Computed values

When Bi2O2S in I4/mmm (on the lattice of Bi2O2Se) is calculated with HSE06, the computed min. direct gap is 2.089 eV. When TaNbP2 in Imm2 is calculated with PBE, the incompressibility is 197 GPa. When ZB GaAs is calculated with PBE+D3 (remark: without LO-TO splitting), the ω_max(Γ) is 263 1/cm. In the lab, it shows a highest zone-centre phonon of 269 cm⁻¹ (far-infrared ellipsometry). When BaTi2O5 in C2 (ε_biax = -3.6% in the (100) plane) is calculated with PBEsol, the a is 17.32 Å, the unit-cell parameter b is 3.769 Å, the c-axis lattice parameter is 9.083 Å, the density is 5.403 g/cm3, the average nearest-neighbor distance ⟨d_NN⟩ is 1.945 Å and the minimum distance from Ti to its nearest neighbors is 1.725 Å. In the lab, BaTi2O5 (C2) shows a = 16.909, b = 3.937, c = 9.419 Å (single crystal, on the paper's own axes). In the lab, unstrained BaTi2O5 (monoclinic, C2) shows a density of 5.2 g/cm³ (single crystal).